First-principles data

DFT-PBEsol predicts that In2AsAl2N5 (R3m, no. 160) has a DOS within ~0.2 eV of EF of 0.086 states/eV per atom.
DFT-r2SCAN predicts that Pb2Ti2P3Cl3 (P-6m2, no. 187) (at 1.5 GPa) has a DOS within ~0.2 eV of EF of 0.307 states/eV per atom.
DFT-r2SCAN gives the platinum lithium silver hydride Pt2LiAg3H4 (C2, no. 5) a DOS within ~0.2 eV of EF of 0.107 states/eV per atom.
DFT-PBEsol gives Pt2Ge (P63/mmc) a DOS within ~0.2 eV of EF of 0.524 states/eV per atom.
DFT-PBE gives the Fe-Co-Pt-Ni compound Fe4Co2PtNi (Amm2, no. 38) a DOS within ~0.2 eV of EF of 0.818 states/eV per atom, a spin polarisation in the vicinity of the Fermi level of -61.91 % and a largest single-site spin moment (m_max) of 2.756 μB.
DFT-PBE predicts that AgCu5Sn2 (Pm) has a DOS within ~0.2 eV of EF of 0.286 states/eV per atom.
DFT-PBE gives cubic perovskite PbMoO3 (at 2 GPa) a DOS within ~0.2 eV of EF of 0.422 states/eV per atom.
DFT-PBEsol predicts that an isolated sheet of TiSTe (+1.5% uniaxial strain in its plane, at right angles to a shortest lattice vector) has a DOS within ~0.2 eV of EF of 0.297 states/eV per atom, an elastic strain energy of 1.114 meV per atom and a uniaxial stress (tension positive) of 0.897 N/m.
DFT-r2SCAN predicts that rock-salt TaC (Fm-3m, no. 225) has a DOS within ~0.2 eV of EF of 0.305 states/eV per atom and an avg. Fermi velocity vF of 9.979 10⁵ m/s.
DFT (LDA) predicts that Ga4N3As (P3m1, no. 156) (+1.5% uniaxial strain along [1-100]) has a DOS within ~0.2 eV of EF of 0.121 states/eV per atom, an elastic strain energy of 1.281 meV per atom and a uniaxial tensile stress (negative in compression) of 2.143 GPa.
LDA (VWN) gives the nickel sulfide NiS (P4/nmm, no. 129) a DOS within ~0.2 eV of EF of 1.049 states/eV per atom and an avg. Fermi velocity vF of 3.394 10⁵ m/s.
rev-vdW-DF2 gives Cu2OBr2 (Pmmm) a DOS within ~0.2 eV of EF of 1.147 states/eV per atom, a spin polarisation in the vicinity of the Fermi level of -43.84 % and a largest single-site spin moment (m_max) of 0.295 μB.
DFT-PBEsol gives the zirconium silver germanide ZrAgGe (I4/mmm, no. 139) (+1% uniaxial strain along [110]) a DOS within ~0.2 eV of EF of 0.288 states/eV per atom, an elastic strain energy of 1.365 meV per atom and a uniaxial tensile stress (negative in compression) of 2.569 GPa.
DFT-PBE gives the lithium lead silicide Li2PbSi (P6_3/mmc, no. 194) (at 2 GPa) (remark: doubtful) a DOS within ~0.2 eV of EF of 0.344 states/eV per atom.
DFT-PBEsol gives the barium ruthenium niobium oxide Ba2RuNbO6 (P4/mmm, no. 123) (+2% uniaxial strain along [110]) a DOS within ~0.2 eV of EF of 0.333 states/eV per atom, a spin polarisation in the vicinity of the Fermi level of -15.07 %, a largest single-site spin moment (m_max) of 0.727 μB, an elastic strain energy of 3.819 meV per atom and a uniaxial tensile stress (negative in compression) of 4.787 GPa.
DFT-PBEsol predicts that the cobalt nickel oxide CoNiO2 (R-3m, no. 166) (-3.6% biaxial strain in the (0001) plane) has a DOS within ~0.2 eV of EF of 0.453 states/eV per atom, an avg. Fermi velocity vF of 1.893 10⁵ m/s, a spin polarisation in the vicinity of the Fermi level of -93.06 %, a largest single-site spin moment (m_max) of 2.234 μB, an elastic strain energy of 14.04 meV per atom and a mean in-plane stress σ∥ (positive = tensile) of -7.688 GPa.
DFT-PBE predicts that Ge2Al2Te5 (P-3m1, no. 164) (on the lattice of Ge2Ga2Te5) (remark: doubtful) has a DOS within ~0.2 eV of EF of 0.146 states/eV per atom.
rSCAN gives the W-Ta-Ir-Pt compound WTaIrPt (Pmm2, no. 25) a DOS within ~0.2 eV of EF of 0.650 states/eV per atom and an avg. Fermi velocity vF of 4.342 10⁵ m/s.
WC predicts that Hf2WSiC4 (P3m1, no. 156) has a DOS within ~0.2 eV of EF of 0.408 states/eV per atom.
DFT (LDA) gives the Fe-Co-Ni compound Fe2Co3Ni3 (P-4m2, no. 115) (+1% biaxial strain in the (001) plane) (remark: doubtful) a DOS within ~0.2 eV of EF of 0.824 states/eV per atom.
r2SCAN+rVV10 gives the tantalum nitride TaN (P-62m, no. 189) (-0.75% biaxial strain in the (10-10) plane) a DOS within ~0.2 eV of EF of 0.084 states/eV per atom.
DFT-PBE gives the tungsten germanide WGe2 (I4/mmm, no. 139) (at 3 GPa) a DOS within ~0.2 eV of EF of 0.302 states/eV per atom and an avg. Fermi velocity vF of 4.684 10⁵ m/s.
rev-vdW-DF2 gives PbHgS2 (Amm2) a DOS within ~0.2 eV of EF of 0.343 states/eV per atom and an avg. Fermi velocity vF of 3.806 10⁵ m/s.
DFT-PBE gives rock-salt HfN (Fm-3m, no. 225) a DOS within ~0.2 eV of EF of 0.312 states/eV per atom, an avg. Fermi velocity vF of 10.65 10⁵ m/s, a Voigt–Reuss–Hill shear modulus of 161.9 GPa, an E_VRH of 404.9 GPa, an elastic stiffness c11 of 584.5 GPa and an elastic stiffness c12 of 113.3 GPa. In experiments on it, the shear modulus is 174 GPa (rock salt), the Young's modulus is 420 GPa (ceramic, 298 K, stoichiometric, porosity unknown), the C11 is 679 GPa (295 K, neutron scattering) and the C12 is 119 GPa (295 K, neutron scattering).